Calculated properties

Ga3O3(AsO4) (R3m), (13-41) surface
functional: r²SCAN
γ_surf: 1.44 J/m2

RuAsTe (P2_1/c, #14)
functional: the RPA on the bulk modulus (on r2SCAN's orbitals)
bulk modulus K calculated within the RPA: 135 GPa

InNa3O3 (P2_1/c, #14)
functional: TASK
computed E_g,dir^TASK − E_g,fund^TASK: 0.00 eV

CdZn3O4 (P3m1)
functional: r2SCANh
remark: without LO-TO splitting
highest Γ-point phonon frequency: 592 1/cm

MgNd6S8 (Fm-3m, #225)
functional: phonons alone in r2SCAN, at 300 K
electron mean free path λ at 300 K (r2SCAN): 8.6 nm

AlZrCo2 (Fm-3m, #225)
functional: r²SCAN
ΔH_f: -0.51 eV atom⁻¹

Sc2BiO2 (I4/mmm, #139)
functional: PBEsol
bulk resistivity at room temperature: 35.0 μΩ-cm

BiCuBa (P6_3/mmc, #194)
functional: r2SCAN+rVV10
volume per atom: 30.2 Å³/atom
experiment: volume = 30.43 Å³/atom (diffraction)

Al2SiTe (I-42d)
functional: r2SCAN+rVV10
ΔH_f: -0.18 eV atom⁻¹

BaHg2Sn2 (C2/m), (100) surface
functional: r²SCAN
γ_surf: 0.42 J/m2

Y2O2Se (P-3m1, #164)
functional: r2SCAN with independent particles and HSE06's gap, where absorption reaches 1 per μm
remark: by direct transitions alone, 0.89 eV above the indirect gap
E(α = 1 μm⁻¹): 4.03 eV

Ga2SbSe4 (P4/nnc)
functional: DD-RSH-CAM with spin-orbit coupling
computed VBM–CBM gap: 2.54 eV

Fe3CaSi4O12 (C2, #5)
functional: r2SCAN+U with the gap of HSE06, with independent particles
extinction coefficient k of the film at 248 nm: 0.02
thin-film refractive index (n) at λ = 248 nm: 1.89

GeBr2F2 (C2/c)
functional: r2SCAN+rVV10
magnetic moment: 0.00 μB per atom

CdCaO2 (Pmma, #51)
functional: HSE06
computed smallest direct band-gap energy E_g,dir: 3.10 eV
D_calc: 4.85 g/cm^3
ΔE vs. competing phases: 43 meV atom⁻¹
experiment: Cd0.5Ca0.5O (alloy, Fm-3m): optical gap = 2.83 eV

Sc5GeTe4 (R-3m), spin-orbit: if heavy
functional: Ziman's formula (on r2SCAN's electron-phonon coupling, with PBEsol's spin-orbit correction)
temperature coefficient of the phonon-limited resistivity at 300 K (r2SCAN, with any spin-orbit correction): 0.361 % per K

Ba3In2O6 (I4/mmm)
functional: r2SCANh
static k value: 21.2

BeHg2Te3 (Imm2, #44)
functional: r²SCAN
magnetic moment: 0.00 μB per atom

Zn5MoZr6 (Cmmm, #65)
functional: r²SCAN
K_0: 119 GPa

CuY2O4 (Cmce, #64)
functional: r2SCAN+U
magnetic moment: 0.00 μB per atom

Ag3Li13 (Pm-3m, #221)
functional: r²SCAN
volume per atom: 17.5 Å³/atom

CuTbTe2 (P3m1, #156)
functional: r2SCANh
remark: 4f moments left out
magnetic moment: 0.00 μB per atom

KAsO3 (P-1, #2), (101) face
functional: r²SCAN
γ_surf: 0.23 J/m2

VTi2O4 (Cmmm, #65)
functional: r2SCAN+U, Reuss's bound at 300 K
K_R (300 K, r2SCAN+U): 163.1 GPa

rhombohedral FeBiO3 (R3c, #161)
functional: r2SCANh
ΔH_f: -1.53 eV atom⁻¹

Ni5BaGe3 (Cmcm, #63)
functional: r²SCAN
D_calc: 7.71 g/cm^3
ΔE vs. competing phases: 3 meV atom⁻¹
cohesive energy per atom: 4.50 eV atom⁻¹
DOS at the Fermi level: 0.50 per eV per atom

Ni5MnAs (P4/mmm, #123)
functional: r²SCAN
K_0: 172 GPa

LaCu3Al2 (Cmmm)
functional: r²SCAN
magnetic moment: 0.00 μB per atom

Ge2Te3 (C2/m, #12)
functional: G0W0@r2SCAN (with r2SCAN's spin-orbit coupling added)
computed min. direct gap (G0W0, incl. SOC): 1.58 eV
computed G0W0+SOC direct–fundamental gap difference: 0.19 eV

SbTe2 (P-3m1, #164), (10-11) face
functional: r2SCAN+rVV10
remark: perhaps lowered by a distortion
γ_surf: 0.26 J/m2

Ho2Ni2Cd3 (Cmmm), (131) surface, no spin
functional: r²SCAN
electron work function: 3.61 eV

W2BiAgO8 (C2/m, #12)
functional: r2SCAN with independent particles and HSE06's gap, where absorption reaches 1 per μm
remark: by direct transitions alone, 0.15 eV above the indirect gap
E(α = 1 μm⁻¹): 4.12 eV